First-principles data

[GGA-PBEsol] Ir7Fe (Fm-3m) (remark: not the ground state; without LO-TO splitting): maximum zone-center phonon frequency (no LO-TO splitting) = 215 cm⁻¹
[optB86b-vdW] Yb4AgPt3Sb4 (P-43m) (remark: doubtful: it includes the strain energy of another functional's geometry): formation energy from the elements = -0.90 eV/atom
[r²SCAN] columbite-type magnesium metaniobate: unit-cell edge length a = 14.22 Å, unit-cell parameter b = 5.716 Å, c-axis length = 5.028 Å, calculated density = 4.975 g/cm3, mean distance to the closest neighbouring atom = 1.891 Å, shortest interatomic distance involving Nb = 1.803 Å [lab value: a = 14.188, b = 5.7, c = 5.033 Å (diffraction, on the paper's own axes), density 5.04 g/cm³ (columbite)]
[optB86b-vdW] Ti2WIn (P4/mmm), +3% uniaxial strain along [110]: atomic volume = 17.5 A^3/atom